HfZrTiSe6 in P3m1 by revPBE (remark: doubtful: it includes the strain energy of another functional's geometry) → ΔH_f -1.19 eV per atom
LuYAu2Bi4 in P4mm by DFT (PBEsol) → ΔH_f -0.52 eV per atom
Ta2NbWO8 in Imm2, no. 44 by DFT (r2SCAN) (remark: doubtful: it includes the strain energy of another functional's geometry) → ΔH_f -2.60 eV per atom
Ta2TiC2 in R-3m by PET-OMat-S (machine-learned potential) → ΔH_f -0.76 eV per atom
InBi in R-3m by DFT (PBEsol) → ΔH_f 0.05 eV per atom
LaSc3N4 in Cmmm, no. 65, Imma order with 42% unlike pairs by DFT (PBEsol) (remark: doubtful: it includes the strain energy of another functional's geometry) → ΔH_f -1.96 eV per atom
InAlN2 in Cm by optB88-vdW (remark: doubtful: it includes the strain energy of another functional's geometry) → ΔH_f -0.82 eV per atom
LaMnAu2 in P4/mmm, no. 123 by DFT (PBEsol) → ΔH_f -0.31 eV per atom
AuAlSSe in Pmm2, no. 25 by DFT (LDA) (remark: doubtful: it includes the strain energy of another functional's geometry) → ΔH_f -0.34 eV per atom
Ti2HfMoSi4 in Pmm2, no. 25 by PET-OMat-S (machine-learned potential) → ΔH_f -0.40 eV per atom
V3Nb3CN5 in Cm, no. 8 by DFT (r2SCAN) (remark: doubtful: it includes the strain energy of another functional's geometry) → ΔH_f -1.03 eV per atom
CoNiAu2Sn4 in P2/m, no. 10 by DFT (LDA) (remark: doubtful: it includes the strain energy of another functional's geometry) → ΔH_f -0.26 eV per atom
Pb2OTe in R-3m, no. 166 by DFT (PBE) → ΔH_f -0.55 eV per atom
PbMgSSe in Pmm2, no. 25 by AM05 (remark: doubtful: it includes the strain energy of another functional's geometry) → ΔH_f -0.82 eV per atom
Na3V3CrO8 in C2/m, no. 12 by PBE+U → ΔH_f -2.35 eV per atom
Li3Te4SbO12 in P1, no. 1 by DFT (PBEsol) (remark: doubtful: it includes the strain energy of another functional's geometry) → ΔH_f -1.38 eV per atom
KHfPBr2 in P-6m2, no. 187 by DFT (PBE) → ΔH_f -1.22 eV per atom
Ba2PbTiO6 in P4mm, no. 99 by DFT (PBE) → ΔH_f -2.38 eV per atom
CdNiO2 in R-3m, no. 166 by DFT (LDA) → ΔH_f -0.87 eV per atom
Pr3Co9Pb3Si2 in P-62m, no. 189 by DFT (PBE) → ΔH_f -0.06 eV per atom
Ag3AsSe3 in R3c, no. 161 by PET-OMat-S+D3(BJ) (machine-learned potential) (remark: doubtful: it relaxed to a cell whose proportions differ from the given one's by over 8%) → ΔH_f -0.05 eV per atom [experimental value: formation enthalpy = -0.151 eV per atom (at 298 K, by electromotive force measurements)]
CrNbS4 in P-6m2, no. 187 by MS2 (remark: doubtful: it includes the strain energy of another functional's geometry) → ΔH_f -0.81 eV per atom
OsRu3As8 in C2/m, no. 12 by PET-OMat-S (machine-learned potential) → ΔH_f -0.32 eV per atom
ZrPtGe in F-43m, no. 216 by DFT (PBE) → ΔH_f -0.98 eV per atom
CoRu in P3m1, no. 156 by MACE-MPA-0 (machine-learned potential) → ΔH_f 0.18 eV per atom
Ge2SbInSe5 in P3m1 by DFT (LDA) → ΔH_f -0.30 eV per atom
Pb2ZrTiO6 (PZT 50/50) in P4mm, no. 99 by DFT (r2SCAN) (remark: doubtful: it includes the strain energy of another functional's geometry) → ΔH_f -2.67 eV per atom
LiNi6In3Sb3 in P-6m2 by SevenNet-0 (machine-learned potential) → ΔH_f -0.23 eV per atom
CdSn5O6 in Pmm2, no. 25 by DFT (LDA) → ΔH_f -1.44 eV per atom
Ta5N6 in P63/mcm by DFT (LDA) (remark: doubtful: it includes the strain energy of another functional's geometry) → ΔH_f -1.58 eV per atom
ZrNbN2 in P-6m2, no. 187 by DFT (PBE) → ΔH_f -1.50 eV per atom
chalcopyrite LGSe by DFT (PBE) → ΔH_f -0.92 eV per atom